formula & space group & system & theory & remark & calculated smallest valence-to-conduction band gap at the same k-point [eV] & expt. \\
\hline
PtSe2 & - & sheet, +1.5% biaxial strain in its plane & PBE & - & 1.447 & - \\
orthorhombic Ti$_{2}$SiGeO$_{8}$ & Immm & (001) in-plane biaxial strain of +0.5% & HSE06 & - & 2.787 & - \\
rhombohedral GaAlAs$_{2}$ & R3m & - & GW (G₀W₀@PBE) & - & 1.881 & - \\
orthorhombic germanium monoselenide & - & - & HSE06 & - & 1.430 & smallest direct gap = 1.15 eV (single crystal, room-temperature absorption) \\
trigonal CsRbSnF$_{6}$ & P3m1 & - & GW (G₀W₀@PBE) & - & 9.435 & - \\
wurtzite gallium(III) antimonide & P6$_{3}$mc & 4 GPa & HSE06 & - & 0.913 & GaSb (P63mc): band gap = 0.84 eV (nanostructure, monochromated valence EELS onset) \\
trigonal CdZn$_{3}$S$_{4}$ & P3m1 & (0001) in-plane biaxial strain of +2% & HSE06 & - & 2.832 & Cd0.25Zn0.75S (alloy, P63mc): band gap = 3.2 eV (film, optical absorption) \\
orthorhombic Sn$_{2}$SiGeO$_{8}$ & Immm & - & PBE0@PBE & - & 3.610 & - \\
CsLiTa2O6 & Fm-3m & - & LDA & - & 2.003 & - \\
fluorite calcium difluoride & - & ε_[110] = +1.5%, uniaxial & PBE0@PBE & - & 10.44 & unstrained CaF2 (Fm-3m): smallest direct gap = 12.1 eV (far-UV reflectance) \\
cubic MgZnSc$_{4}$O$_{8}$ & F-43m & - & PBE0 & - & 6.108 & - \\
tetragonal Ba$_{2}$HgZnO$_{4}$ & P4/mmm & (001) in-plane biaxial strain of +1% & HSEsol & - & 2.402 & - \\
rhombohedral LaYAl$_{2}$O$_{6}$ & R32 & (0001) in-plane biaxial strain of -1.2% & LDA & - & 4.534 & - \\
CdBe4SSe4 & Imm2 & - & PBE & - & 2.766 & - \\
cubic strontium difluoride & - & - & PBEsol & - & 6.947 & - \\
AlB5P6 & Cm & +1.6% uniaxial strain along [100], other dimensions held & HSE06@PBE & - & 2.291 & - \\
tetragonal HfZrO$_{4}$ (hafnium zirconate) & P-4m2 & under uniaxial strain of +3% in the [001] direction, other dimensions fixed & HSE06@PBE & - & 6.394 & - \\
PbCl2 & P-3m1 & - & PBE0@PBE & - & 4.765 & PbCl2 (orthorhombic, Pnma): band gap = 4.86 eV (5 K, from n=1 and n=2 excitons, assumed hydrogenic, exciton series) \\
trigonal Cd$_{2}$Mg$_{6}$S$_{5}$Se$_{3}$ & P3m1 & - & PBE0@PBE & - & 3.020 & - \\
monoclinic SnGeO$_{3}$ & C2/m & (001) in-plane biaxial strain of +1.5% & PBE0@PBE & - & 2.430 & - \\
rutile GeO2 & P42/mnm & - & PBEsol+U & - & 1.571 & band gap = 4.68 eV (rutile, 10 K, optical absorption) \\
trigonal LiCuClBr & P3m1 & - & GW (G₀W₀@PBE) & - & 2.602 & - \\
monoclinic BiSbTe$_{3}$ & P2/m & ε_[010] = +1%, uniaxial & vdW-DF-cx & - & 0.152 & - \\
orthorhombic GeSiO$_{4}$ & Ima2 & 3 GPa & HSE06@PBE & - & 5.945 & - \\
Cd3SeTe2 & Imm2 & - & r2SCAN & - & 1.091 & - \\
rhombohedral Li$_{2}$NbBiO$_{6}$ & R-3 & (0001) biaxial strain, ε$_{∥}$ = +4.5%, ε$_{⊥}$ = 0 & PBEsol & - & 1.121 & - \\
wurtzite gallium(III) nitride & - & (11-20) in-plane biaxial strain of -1.5% & HSE06@PBE & - & 3.329 & unstrained GaN (wurtzite, P63mc): band gap = 3.5 eV \\
monoclinic InP$_{3}$O$_{9}$ (indium metaphosphate) & Cc & - & PBE0@PBE & - & 7.066 & - \\
YAlO3 & R32 & - & LAK & - & 5.230 & - \\
trigonal HfZrSe$_{4}$ & P-3m1 & +1.2% shear deformation between [1-100] and [11-20] & PBE+D3(BJ) & doubtful: the gap is so narrow that the bands may be crossed or inverted & 0.939 & - \\
brownmillerite-type Sr$_{2}$In$_{2}$O$_{5}$ & - & ε_[100] = +0.8%, uniaxial & PBEsol & - & 0.942 & - \\
trigonal Cd$_{3}$ZnSe$_{4}$ & P3m1 & +4.5% shear deformation between [11-20] and [1-100] & WC & - & 0.569 & - \\